CeSn₃ (Pm3̄m) by revPBE+D3 => volume 24.8 Å³ per atom [observed: volume 26.14 Å³/atom (diffraction)]
senarmontite (Sb₂O₃) by AM05 => volume 18.0 Å³ per atom [observed: volume 17.10 Å³/atom (diffraction)]
pyrite-type RhSe2 (Pa-3) by B3LYP => volume 19.4 Å³ per atom [observed: volume 17.84 Å³/atom (diffraction)]
goslarite (ZnSO₄·7H₂O) by r²SCAN0 => volume 8.8 Å³ per atom
chalcopyrite CdGeP₂ (I4̄2d) by HSEsol => volume 21.9 Å³ per atom [observed: volume 22.15 Å³/atom (diffraction)]
Tl₂SeO₄ (Pnma) by AM05 (remark: it relaxed far from the starting structure) => volume 19.7 Å³ per atom [observed: volume 18.91 Å³/atom (diffraction)]
ZrSeS (P3m1) by BLYP (remark: it relaxed far from the starting structure) => volume 46.7 Å³ per atom
AuI (P4₂/ncm) by vdW-DF3-opt2 => volume 31.7 Å³ per atom [observed: volume 32.48 Å³/atom (diffraction)]
vacancy-ordered double perovskite Cs₂TeBr₆ by HSE06 => volume 39.2 Å³ per atom [observed: volume 35.71 Å³/atom (diffraction)]
Pb₂NbO₂(SeO₃)₂Cl (P2₁) by LAK => volume 17.2 Å³ per atom [observed: volume 16.40 Å³/atom (293 K, diffraction)]
GaCl₃ (C2/m) by PET-OMat (a learned potential that was trained on PBE), at its own relaxed structure and not DFT's => volume 36.1 Å³ per atom [observed: volume 29.31 Å³/atom (diffraction)]
alpha-Sm (R3̄m) by HSE06+D3 => volume 32.1 Å³ per atom [observed: volume 33.12 Å³/atom (diffraction)]
inverse spinel NiFe₂O₄ (Imma) by PBE0 => volume 10.3 Å³ per atom
LiF by MS2 => volume 7.9 Å³ per atom [observed: volume 8.17 Å³/atom (diffraction)]
hexagonal YAlO₃ by PBE+D3 => volume 11.8 Å³ per atom [observed: volume 12.34 Å³/atom (diffraction)]
Cs₂HfF₆ (P3̄m1) by r2SCAN => volume 19.5 Å³ per atom [observed: volume 19.65 Å³/atom (diffraction)]